Simulation summary

According to EAM (force field), the Co-Ag-Al compound CoAgAl2 in Fm-3m (pressurized to 2.5 GPa) has a mean atomic volume of 15.2 Å³/atom.
At the DFT (r2SCAN) level, InSn in P-6m2 shows a mean atomic volume of 27.0 Å³/atom.
When C2N2Se3 (Pnma) is measured, the volume is 21.99 Å³/atom (diffraction). At the rVV10 level, C2N2Se3 in Pnma shows a mean atomic volume of 21.1 Å³/atom.
According to DFT (r2SCAN), cerium nickel phosphide (CeNi2P2) in I4/mmm has a mean atomic volume of 14.4 Å³/atom.
At the MS-PBEl level, hafnium niobium molybdenum carbide (HfNb2MoC4) in C2/m shows a mean atomic volume of 11.2 Å³/atom.
According to DFT (r2SCAN), DyCuPb in F-43m has a mean atomic volume of 23.5 Å³/atom.
According to hybrid DFT (HSE06), copper zinc silicide (Cu2ZnSi2) in C2/m (biaxially strained by +1% in the (001) plane) has a mean atomic volume of 15.1 Å³/atom.
According to DFT (r2SCAN), the Y-Ti-Ru compound YTi2Ru3 in P4/mmm has a mean atomic volume of 16.1 Å³/atom.
According to DFT-PBEsol, Ag2ZnSiTe4 in I-4 has a mean atomic volume of 28.8 Å³/atom.
At the hybrid DFT (HSE06) level, the Pd-Cd compound Pd7Cd in Fm-3m (biaxially strained by -1.2% in the (110) plane) shows a mean atomic volume of 15.2 Å³/atom.
According to AM05+U, copper nickel tin oxide (Cu2NiSnO4) in P2/m (parallel spins) has a mean atomic volume of 12.0 Å³/atom.
According to DFT-PBEsol, Zr4C2SO in R-3m has a mean atomic volume of 13.7 Å³/atom.
According to DFT (r2SCAN), CdHg2S2Se in R3m has a mean atomic volume of 27.1 Å³/atom.
According to DFT-PBEsol, the Ta-Hf-W compound TaHfW4 in C2/m has a mean atomic volume of 16.7 Å³/atom.
According to WC, cobalt nickel silicide (CoNiSi4) in Pmmn (biaxially strained by -1.5% in the (100) plane) has a mean atomic volume of 12.6 Å³/atom.
At the PET-OMat-S (machine-learned potential) level, Ti3SbO2 in P-3m1 (pressurized to 6 GPa) shows a mean atomic volume of 12.6 Å³/atom.